Simulation summary

When orthorhombic Au2BiCs4Sb (Amm2, orthorhombic) is calculated with hybrid DFT (HSE06), the lowest optical phonon at the zone centre (negative if imaginary) is 23.19 cm⁻¹.
We ran HSE06+D3 on Li2ZrCl6 (R-3) and found that its lowest optical phonon at the zone centre (negative if imaginary) is 88.53 cm⁻¹.
We ran LC-ωPBE on trigonal AlAs3BGa (P3m1, trigonal) (+1.5% equibiaxial strain in (0001)) and found that its calculated band gap is 5.6 eV.
When rhombohedral BeS4Zn3 (R3m, rhombohedral) (+0.8% uniaxial strain parallel to [1-100]) is calculated with DFT (r2SCAN), the volume is 18 Å³ per atom.
When beta-Si2Sr (I41/amd, tetragonal) is calculated with OFR2, the density of states within about 0.2 eV of the Fermi level is 0.297 states/eV per atom.
We ran DFT (r2SCAN) on SnHg4Se4Te (I-4m2) and found that its density of states within about 0.2 eV of the Fermi level is 0.188 states/eV per atom.
When trigonal Cd3Pd2 (P-3m1, trigonal) is calculated with DFT (r2SCAN), the density is 9.303 g/cm³, the mean distance to the nearest neighbour is 2.741 Å, the lattice constant a is 4.538 Å, the lattice constant c is 5.506 Å and the mean distance from the Cd site to its first shell of neighbours is 2.951 Å.
We ran PET-OMAD-S (machine-learned potential) on HfNiP (P-6m2) (+2.4% biaxial strain in the (0001) plane, other dimensions held) and found that its lowest optical phonon at the zone centre (negative if imaginary) is 127.3 cm⁻¹.
When Sn2Bi2STe4 (P-3m1) is calculated with rVV10, the bulk modulus is 37 GPa.
When TlTeH (P-1) (+1.6% biaxial strain in the (100) plane) is calculated with DFT (LDA) (remark: without LO-TO splitting), the top optical phonon is 4210 cm⁻¹.
We ran DFT (r2SCAN) on tetragonal AgPd2W (P4/mmm, tetragonal) and found that its resistivity from phonons at 300 K (in the basal plane) is 10.09 μΩ cm, its resistivity from phonons at 300 K (along c) is 13.55 μΩ cm, its electron-phonon coupling constant λ is 0.380 and its electrons' mean free path at 300 K is 11.65 nm.
When tetragonal K2Na2SSe (P4mm, tetragonal) is calculated with hybrid DFT (HSE06), the calculated band gap is 3.2 eV.
When hexagonal B2Ti (+2.4% equibiaxial strain in (10-10)) is calculated with DFT-PBEsol (remark: without LO-TO splitting), the top optical phonon is 898 cm⁻¹.
When cubic AlBBe (F-43m, cubic) is calculated with hybrid DFT (HSE06), the volume is 10 Å³ per atom.
We ran DFT (r2SCAN) on tetragonal CsInTe2 (I-4m2, tetragonal) and found that its hole mass (harmonic mean over directions) is 0.859 m_e.
When TaRu5Si4 (P4/mmm) (at 2 GPa) is calculated with DFT-PBEsol, the density of states within about 0.2 eV of the Fermi level is 0.360 states/eV per atom.
When monoclinic Br6CsFr2K3 (C2/m, monoclinic) is calculated with DFT (r2SCAN), the static permittivity is 5.
We ran MS1 on cubic AuNTi3 (Pm-3m, cubic) (+2% equibiaxial strain in (001)) and found that its volume is 14 Å³ per atom.
When zinc-blende BeTe (-1.2% equibiaxial strain in (110)) is calculated with GFN1-xTB (tight binding), the volume is 21 Å³ per atom.
When trigonal MnRu2Sc2Sn (P-3m1, trigonal) is calculated with r2SCAN+rVV10, the energy of formation is -0.5 eV per atom.
We ran hybrid DFT (HSE06) on tetragonal BeHg4Te5 (I-4, tetragonal) and found that its energy of formation is -0.3 eV per atom.
When hexagonal SeSnTeZn (P63mc, hexagonal) is calculated with vdW-DF, the energy of formation is -0.4 eV per atom.
We ran DSH+SOC on thortveitite-type Ge2O7Sc2 (C2/m, monoclinic) (+0.75% equibiaxial strain in (100)) and found that its calculated smallest direct gap is 7.975 eV.
When BaCu2GeS4 (P3121) (+1.6% biaxial strain in the (0001) plane) is calculated with DFT (r2SCAN), the volume is 22 Å³ per atom. Experimentally, unstrained BaCu2GeS4 (P31) has a volume of 21.65 Å³/atom (diffraction).
When orthorhombic CaFH3K2 (Immm, orthorhombic) is calculated with DFT (LDA), the hole mass (harmonic mean over directions) is 1.339 m_e.
We ran AM05 on monoclinic Ca2H8PdPt (C2/m, monoclinic) and found that its energy of formation is -0.4 eV per atom.
We ran r2SCAN+D3(BJ)-ATM on cubic AlNbO6Sr2 (Fm-3m, cubic) (remark: without LO-TO splitting) and found that its top optical phonon is 856 cm⁻¹.
When SrPb5Te6 (C2/m) (+4.5% biaxial strain in the (010) plane) is calculated with PET-MAD-S 1.6 (machine-learned potential), the volume is 37 Å³ per atom.
We ran PET-OMat-S (machine-learned potential) on orthorhombic Ag2GeSSe2 (Cmc21, orthorhombic) and found that its lowest optical phonon at the zone centre (negative if imaginary) is 21.12 cm⁻¹.
We ran hybrid DFT (HSE06) on rhombohedral CaLi2Na2P2 (R-3m, rhombohedral) (-0.8% uniaxial strain parallel to [1-100]) and found that its calculated band gap is 1.9 eV.
When monoclinic SSeTe2Ti2 (Pm, monoclinic) (at the lattice parameters of Hf2SSeTe2) is calculated with r2SCAN+D3(BJ) (remark: doubtful: the gap is so narrow that the bands may be crossed or inverted), the calculated band gap is 0.0 eV.
When orthorhombic InSbSe3 (Cmc21, orthorhombic) (-1.5% uniaxial strain parallel to [100]) is calculated with GW (G₀W₀@HSE06), the calculated band gap is 0.9 eV. In experiments on unstrained InSbSe3 (α, orthorhombic), the band gap is 1.1 eV.